First-principles data

When the reaction H$_{2}$* + Br* → HBr* + H* on Mo(110) precovered with 6.2 Br per nm² (periodic surface cell of 1.12 square nanometres) is calculated with RPBE//rev-vdW-DF2 (remark: not checked against measurements), the energy change of the surface reaction, each species adsorbed on its own is 1.19 eV. We ran scalar-relativistic LDA on an isolated pair of neutral Kr and I atoms (lowest electronic state found, relative to the separate atoms) (remark: not checked against measurements) and found that its pair potential V(r) at r = 1.3 Å is 79.26 eV, its pair potential V(r) at r = 1.4 Å is 55.14 eV, its pair potential V(r) at r = 1.5 Å is 38.50 eV, its pair potential V(r) at r = 1.6 Å is 27.09 eV, its pair potential V(r) at r = 1.8 Å is 13.71 eV and its pair potential V(r) at r = 2 Å is 6.778 eV. We ran RPBE//rev-vdW-DF2 on Sc(CH3)Br2 adsorbed on Al/Sc-terminated Al3Sc(111) (remark: the same calculation in rev-vdW-DF2 missed its lab check) and found that its reaction energy to form it from solid scandium and gaseous HBr, CH$_{4}$ and H$_{2}$ is -3.73 eV. When a surface Al atom (bonded to 6 O; 5.5 Å below the adsorbate-free surface's top heavy atom) beside reacted XeF2 (split into Xe (with no bond to the surface) and 2 × F (on Al)) on non-crystalline Al$_{2}$O$_{3}$ carrying 7.2 fluorine atoms per nm² of surface (areal coverage of 0.90 per square nanometer) is calculated with PBEsol ΔSCF on r²SCAN+rVV10 geometries (remark: its lab check passed, but had no case like this; one small patch, and a learned potential made the glass; the surface is metastable, as it has a lower form; its calibration, in a metal, may not carry over; other products may be lower), the Al 2p3/2 core-level binding energy (CLBE, from the surface's pre-adsorption vacuum level, aligned to one measured peak) is 80.58 eV. When the first intermediate in the aqueous cleavage of the Ge-Ge bond of Ge(OH)3-GeH3 (a cluster model of germanium) by HF (3 further explicit waters, etchant at 1 mol/L, associative path; at this point: adduct) is calculated with B3LYP-D4/C-PCM, the distance between the central Ge and the leaving Ge is 2.437 Å, the germanium–fluorine distance in the new bond is 1.964 Å and the bond angle between the newly attached and departing groups is 89 °. When Ga-doped 3C-SiC (F-43m) with 3.12% of the C sites substituted (1.5×10²¹ cm⁻³) (regularly spaced neutral dopants, constrained to the pristine r2SCAN cell, no SO coupling) is calculated with r²SCAN (remark: not checked against measurements), the band velocity relative to the undoped band's (corrected for the array's band folding, valence band, at the level that one hole per dopant would reach) is 0.95, the Bloch spectral weight retained by the unfolded valence band at the level corresponding to one hole per dopant is 63 %, the share of the band on Ga (valence band, at the level that one hole per dopant would reach) is 1.3 % and the share of the band on the replaced atom before doping (valence band, at the level that one hole per dopant would reach) is 2.3 %. We ran RPBE on the H interstitial in the (101) twin boundary of TiSi$_{2}$ with the C54 structure (one solute atom per 0.80 nm², Miller indices for the setting with short a, intermediate b and long c) (remark: not checked against measurements) and found that its ΔW$_{sep}$ per solute atom (Rice-Wang), solute at the most stable site of either fracture surface, negative for embrittlement is -1.03 eV. We ran GGA-PBEsol on W-site S at the commensurate tetragonal WSi$_{2}$(110)/TiN(111) heterointerface, Ti-terminated on the TiN side (areal solute density 1/0.71 nm⁻², commensurate 4:9 surface cells, θ = 0.2°, ε(TiN) = 1.2%, 0.4%) (remark: the same calculation in r2SCAN missed its lab check; an idealized interface, with no sites tried inside the TiN; the conductor would break within itself first) and found that its solute-induced change in the work of separation per solute atom in the Rice-Wang model, solute on the WSi$_{2}$ side after fracture (negative = embrittling) is -2.94 eV. We ran ωB97M-V//ωB97X-D3(BJ) on the gas-phase dissociation TeI4⁺ (rearranged) → TeI3⁺ + I (remark: not checked against measurements) and found that its energy of dissociation at 0 K is 0.35 eV. When an S atom (in HHfI2S; bonded to H and Hf; accepting an H bond from O) of the adsorbed product of the step O-HfI3* + H2S → O-HfI2(SH)* + HI (earlier: HfI4 binds at O-H and loses I as HI) on α-cristobalite SiO$_{2}$(101) slab with single (Q3) silanols at a coverage of 4.9 nm⁻² (areal coverage of 0.61 per square nanometer) is calculated with r²SCAN ΔSCF on r²SCAN+rVV10 geometries (remark: its lab check passed, but had no case like this; the product may have lower forms), the S 2p3/2 core-level binding energy (CLBE, from the surface's pre-adsorption vacuum level, aligned to one measured peak) is 167.90 eV. We ran r²SCAN+rVV10 on the reaction Si-CH3 + H2O → Si-OH + CH4 of one molecule with one Si-CH3 bond in amorphous carbon-doped silicon oxide (SiCOH) with a methyl/Si molar ratio of two thirds (represented by Si$_{27}$C$_{18}$O$_{45}$H$_{54}$) (lowest value found among bonds of this type) (remark: this method missed its lab check on reaction energies; the glass is a bond-switching model) and found that its energy change on reaction (starting from the free gas and the empty glass, by-product lost to the gas phase, negative if energetically favoured) is -1.35 eV. When the step in which adsorbed IrCl(CO)$_{3}$ and adsorbed B react to give adsorbed Ir(CO)$_{3}$ and adsorbed BCl on Ir(111) is calculated with harmonic transition-state theory on r²SCAN+rVV10//rev-vdW-DF2 (remark: the same calculation in rev-vdW-DF2 missed its lab check on barriers), the log10 of the forward rate constant in site⁻¹ s⁻¹ at 200 °C and unit coverages is 5.2, the log10 of the forward rate constant in site⁻¹ s⁻¹ at 300 °C and unit coverages is 6.5, the log10 of the forward rate constant in site⁻¹ s⁻¹ at 400 °C and unit coverages is 7.4 and the log10 of the reverse reaction rate per site in s⁻¹ at unit coverages and 300 °C is 0.4. When substitutional tin on the titanium site (Sn$_{Ti}$) in tetragonal PbTiO$_{3}$ (Δμ$_{i}$ = 0 for all elements, relative to the elemental phases) is calculated with r²SCAN with HSE06 band edges (remark: not checked against measurements), the defect formation energy E^f for a mid-gap Fermi level is 5.05 eV and the lowest-formation-energy charge state at midgap is 0.00 e. We ran DFT-LDA on aluminum- and tantalum-doped TiO$_{2}$ anatase (4 Al and 4 Ta in place of titanium in 8 formula units) (lowest-energy arrangement identified, zero stress, space group P2/c, ideal anatase setting with a ≤ b, monodomain, clamped (constant-strain) response at 0 K) (remark: the same calculation in r2SCAN+rVV10 missed its lab check) and found that its Tr(ε$_{static}$)/3 is 13.1, its static dielectric tensor component ε$_{aa}$ is 12.4, its b-axis static dielectric constant is 12.4 and its static dielectric constant along c is 14.4. When RhCl3* → RhCl2* + Cl* on Al/Rh-terminated RhAl(110) is calculated with rev-vdW-DF2 (remark: this method missed its lab check; it probably has a faster way to split), the activation barrier relative to the adsorbed reactant is 0.08 eV and the energy of the activated complex relative to the reactant in the gas phase is -4.56 eV. When the reaction Zr(OCH3)2* + 2 F* → Zr vacancy + ZrF2(OCH3)2(g) at a top Zr atom (originally bonded to 6 F) on ZrF$_{4}$ (β polymorph), ($\bar{1}$11) surface (in-plane supercell area: 1.80 nm2) is calculated with rev-vdW-DF2//r²SCAN+rVV10 (remark: not checked against measurements), the E$_{des}$(etch product) is 2.43 eV. We ran LAK on r²SCAN geometries on an In atom (bonded to 6 O at 2.10 to 2.36 Å) in non-crystalline In-Ga oxide of metal composition In:Ga = 1:1 (quenched sample no. 4, free of defects) (remark: such values missed their lab check, which had only other elements; a learned potential made the glass) and found that its ¹¹⁵In nuclear quadrupole coupling constant (C_Q) is -178 MHz. When the reaction Ru(chd)(CO)3 → Ru(chd)(CO)2* + CO (Ru(chd)(CO)3 = tricarbonyl(1,3-cyclohexadiene)ruthenium) on AlN(0001), with NH2 on three in four of the top Al atoms and NH3 on the rest (1.00 nm² cell) is calculated with rev-vdW-DF2//r²SCAN+rVV10 (remark: not checked against measurements; the polar slab has an unscreened field), the reaction energy before product desorption, relative to the separated reactants is 1.61 eV, the reaction energy from the separated reactants to the separated products is 1.78 eV and the reaction energy for desorption of the gaseous product is 0.17 eV. We ran HSE on hydrogen in an interstitial position adjacent to substitutional tungsten on the hafnium site (H$_{i}$–W$_{Hf}$) in monoclinic HfO$_{2}$ (space group #14) (charge-state-specific ground-state geometry) (remark: not checked against measurements) and found that its ε(-1/0) − E$_{v}$ is 4.67 eV, its linear pressure coefficient of ε(0/-1) − E$_{VBM}$ is 35 meV/GPa and its linear pressure coefficient of E$_{CBM}$ − ε(0/-1) is -34 meV/GPa. When the addition reaction WO2Cl2 + BH3 → WH(O)(BH2O)Cl2 in the gas phase is calculated with ωB97X-D3(BJ), the relative entropy ΔS of the singlet TS in step 2 of 2 at 298 K and 1 bar (separated reactants as zero) is -142.7 J/(mol K) and the zero-point part of the activation enthalpy with respect to the separated reactants in step 2 of the 2-step singlet mechanism is 10.3 kJ mol⁻¹. We ran transition-state theory on r²SCAN+rVV10 on the reaction SiMe3(NMe2) → SiMe3* + NMe2* (opening one of the surface's Si-N bonds; SiMe3(NMe2) = (dimethylamino)trimethylsilane) on amorphous Si3N4 with 4.3 F and 4.3 NH per nm² (1.16 nm² cell, gas at 10 Pa) (remark: this method missed its lab check on sticking probabilities; its edge-sharing tetrahedra may be unusually reactive; one patch of a glass that a learned potential made; the saddle covers only part of the step; the slab has a lower form; with estimated vibrations) and found that its Arrhenius parameter E$_{a}$ for the rate constant from the adsorbed state at 250 °C is 1.03 eV, its base-10 logarithm of the Arrhenius A factor for reaction from the adsorbed precursor state in s⁻¹ at 250 °C is 10.6, its log k (base 10, k in s⁻¹) for the surface reaction from the adsorbed state at 250 °C is 0.6, its log10 of the reverse rate constant in s⁻¹ at 250 °C is 2.8 and its log10 of the site-normalised forward rate (s⁻¹) at 250 °C, reverse step neglected is -6.9. We ran HSE on hydrogen in an interstitial position adjacent to substitutional nitrogen on the oxygen site (H$_{i}$–N$_{O}$) in rutile SnO$_{2}$ (space group #136) (q = +1, S = 1/2, approximate Cs symmetry) (remark: a lower, rearranged state exists) and found that its net spin magnetization summed over all H sites is 0.00 electrons, its net spin magnetization summed over all N sites is 0.94 electrons, its net spin magnetization summed over all O sites is 0.08 electrons and its net spin magnetization summed over all Sn sites is -0.02 electrons. When O randomly substituted for N in Mo$_{2}$N (space group #141) (c = 6.2/100 per lattice site, or 19% relative to N sites only) is calculated with GGA-PBEsol (remark: the perfect host distorts too; even the perfect host changes shape in PBEsol, so it may not keep this structure), the minimum interatomic distance r$_{min}$ for O-O pairs is 2.62 Å, the minimum interatomic distance r$_{min}$ for O-N pairs is 2.66 Å, the minimum interatomic distance r$_{min}$ for O-Mo pairs is 2.07 Å, the minimum interatomic distance r$_{min}$ for N-N pairs is 2.73 Å, the minimum interatomic distance r$_{min}$ for N-Mo pairs is 2.01 Å and the minimum interatomic distance r$_{min}$ for Mo-Mo pairs is 2.62 Å. We ran optB88-vdW on rev-vdW-DF2 geometries on an ordered monolayer of the phosphonic acid C12H27O3P (R-PO(OH)2 → RPO3* + H2, R = dodecyl) on unmodified ruthenium (0001) (3.97 × 10¹⁴ molecules/cm², 1 per cell) (remark: this kind of calculation missed its lab check; such changes were mostly too negative; noisy by about 0.05 eV) and found that its ΔWF upon coating is -1.10 eV. When Sc2RuIn (P4/mmm) is measured, a = 3.303, c = 7.052 Å (293 K, diffraction). We ran RPBE on Sc$_{2}$RuIn (space group #123) and found that its a-axis length is 3.325 Å and its c-axis length is 7.328 Å. We ran r²SCAN on an In atom (neighbours O at 2.08, 2.16, 2.22, 2.24 and 2.31 Å; H at 1.96 Å; nearest metal In at 3.04 Å; 1.96 Å from the defect) at an O vacancy holding one H (charge +1; as H on metal; the missing O was bonded to 3 In and 1 Ga; nearest metals In at 2.0 Å, In at 2.2 Å, In at 2.3 Å, Ga at 2.9 Å and In at 3.7 Å) in non-crystalline In-Ga oxide of metal composition In:Ga = 3:1 (remark: such values missed their lab check, which had only other elements; a learned potential made the glass) and found that its ¹¹⁵In nuclear quadrupole coupling constant (C_Q) is -201 MHz and its asymmetry parameter of the nuclear quadrupole interaction is 0.31. We ran PBE0-D3(BJ) on gaseous Ti(SiMe3)Cl3 and found that its Ti-L bond length (L bound through Si) is 2.562 Å, its Ti-L bond length (L bound through Cl) is 2.183 Å, its q(Ti) of the central atom, IAO is 1.05 e and its Bader charge of the central Ti atom is 1.67 e. We ran ωB97X-D3(BJ) on the transition state of the gas-phase abstraction Cu(acac)2 + H → Cu(CH3C(O)CHC(CH2)O)(acac) + H2 (triplet path; acac: acetylacetonate) and found that its absolute frequency of the imaginary mode is 1487 1/cm, its Hirshfeld charge of the first reactant fragment is 0.01 e and its net spin population on the first reactant fragment is 1.55. We ran LAK on r²SCAN geometries on In2O3 (Ia-3) with W on 6.25% of the In sites (1.9×10²¹ cm⁻³) (periodic array of neutral dopants, site beside 6 O, at the undoped r2SCAN lattice, site symmetry 2, no spin-orbit coupling) (remark: the same calculation in HSE06 missed its lab check; another form is close in energy, and other methods may prefer it) and found that its E$_{F}$ − E$_{V}$ is 3.668 eV, its absorption-edge blueshift is 1.769 eV, its optical effective mass of electrons m*$_{opt}$ is 0.498 mₑ and its intraband plasma frequency is 2.30 eV. We ran r²SCAN on an In atom (with a share of the trapped electrons; neighbours O at 2.08, 2.10 and 2.36 Å; nearest metal Zn at 2.93 Å; 3.27 Å from the defect) at an O vacancy holding one H (charge -1; as H on metal; the missing O was bonded to 2 In, 1 Ga and 1 Zn; nearest metals Zn at 1.6 Å, Ga at 2.2 Å, In at 2.4 Å, Ga at 3.1 Å and In at 3.3 Å) in glassy InGaZnO$_{4}$ (remark: not checked against measurements; a learned potential made the glass; metals trap two of the electrons, and in HSE06 such forms are almost never as stable as charge +1; without the cell's charged background, about 0.2 eV higher per unit of positive charge; with the core hole its sign may differ) and found that its initial-state chemical shift of the In 1s binding energy from its mean in the defect-free film is 0.41 eV and its initial-state ΔBE(In 1s) vs. the same atom without the defect is 0.81 eV. We ran DD-RSH-CAM on substitutional sodium on the aluminum site (Na$_{Al}$) in YAG (Y$_{3}$Al$_{5}$O$_{12}$) (16a site, CN = 6 (O), d$_{avg}$ = 1.92 Å) (remark: a lower state may be missing; a charge may not be stable) and found that its ZPL (e⁻ capture at q = -1) is 5.54 eV, its Franck-Condon shift d$_{FC}$ for capture of an electron by a center of charge -1 is 1.48 eV, its average phonon energy ⟨ħω⟩ for electron trapping at a defect of charge -1 is 65 meV, its lower limit on the Huang–Rhys factor for electron capture by a center of charge -1 is 22.7, its classical energy barrier to non-radiative electron capture by the defect in charge state -1 is 2.79 eV and its emission maximum assuming radiative electron capture by a center of charge -1 is 4.06 eV. We ran r²SCAN on an O atom (bonded to 3 Ga; to 2 Ga without the defect; 2.83 Å from the defect) at an O vacancy holding one H (charge -1; as H on metal; the missing O was bonded to 4 Ga; nearest metals Ga at 1.9 Å, Ga at 2.1 Å, Ga at 2.2 Å, Ga at 2.3 Å and Ga at 3.2 Å) in glassy Ga$_{2}$O$_{3}$ (remark: not checked against measurements; a learned potential made the glass; metals trap two of the electrons, and in HSE06 such forms are almost never as stable as charge +1; without the cell's charged background, about 0.2 eV higher per unit of positive charge; with the core hole its sign may differ) and found that its initial-state chemical shift of the O 1s binding energy from its mean in the defect-free film is 0.07 eV and its initial-state ΔBE(O 1s) vs. the same atom without the defect is 0.54 eV.